Calculated properties

[r²SCAN] CrSe2 (chromium diselenide), two-dimensional crystal, +4% uniaxial strain in its plane, at right angles to a shortest lattice vector: average DOS within approximately ±0.2 eV of the Fermi level = 0.620 states/eV per atom, spin polarization near the Fermi level = 72.64 %, largest atomic spin magnetic moment = 2.656 μ_B, elastic strain energy = 8.148 meV/atom, in-plane uniaxial stress (+ tensile, − compressive) = 1.655 N/m
[MACE-MPA-0 (machine-learned potential)] rhombohedral NaLaS2 (sodium lanthanum disulfide) in No. 166, at 4.5 GPa: elastic constant C44 = 32.08 GPa
[Stillinger-Weber (force field)] trigonal ordered HgS0.75Se0.25 in No. 156: elastic constant C44 = 20.44 GPa, Hill-averaged Poisson ratio = 0.341, polycrystalline longitudinal sound velocity = 3.461 km/s, vt (polycrystal) = 1.700 km/s, Debye characteristic temperature from elastic data = 192.2 K
[GGA-PBE] monoclinic Ni3PdGeSi3 in No. 6, at 16 GPa: volume = 12.2 Å3/atom
[HSE] orthorhombic Ti2HfBaO7 in No. 74: calculated smallest direct gap = 4.086 eV
[optB88-vdW] trigonal ordered Cd0.5Hg0.5Te in No. 156: calculated electronic band gap = 0.00 eV
[GGA-PBEsol] SiO2 in P6222 (remark: doubtful): mh* (harmonic average over directions) = 2.969 m_0
[mBJ] hexagonal ZnNaCO3F in No. 187, at 2 GPa: electron effective mass = 0.57 m_0
[DFT-LDA] rhombohedral GeS (germanium(II) sulfide) in No. 160: calculated smallest direct gap = 0.492 eV; vs measured: GeS (Pnma): smallest direct gap 1.59 eV (single crystal, 295 K, photoreflectance)
[MACE-MPA-0 (machine-learned potential)] rhombohedral HfAl2SrO6 in No. 155 (remark: without LO-TO splitting): highest-frequency Γ mode without LO–TO splitting = 776 cm^-1
[PET-MAD-S 1.6 (machine-learned potential)] monoclinic TiNb2HfO8 in No. 6, at 8 GPa: volume = 11.3 Å3/atom
[revPBE] Nb6SiAs in Pm-3, on the lattice of V6SiAs: calculated electronic band gap = 0.00 eV
[PET-OMAD-S (machine-learned potential)] cubic Zn2LiAu in No. 225: volume = 14.3 Å3/atom
[RPBE] monoclinic Ni2PtIrSi4 in No. 6, +2.4% biaxial strain in the (100) plane: calculated electronic band gap = 0.00 eV
[r²SCAN] GeSb2Se2Te2, two-dimensional crystal, +2.4% biaxial strain in its plane (remark: doubtful: the k-points may have missed a band edge, or a crossing of bands): EA = 4.13 eV
[LAK] trigonal Zn3Cd3SSe5 in No. 156: electron effective mass = 0.15 m_0